DFT results

In the lab, HfSe2 (P-3m1) shows a smallest direct gap of 2.02 eV (1T, reflectivity). We ran GW (G0W0 from PBE) on 1T-hafnium(IV) selenide (P$\bar{3}$m1, #164) and found that its computed minimum direct band gap is 2.143 eV. We ran MACE-MPA-0 (machine-learned potential) on SnGe3HfSiN8 (Pm) (+0.75% uniaxial strain along [100]) and found that its strain energy is 0.182 meV per atom and its tension-positive uniaxial stress is 0.608 GPa.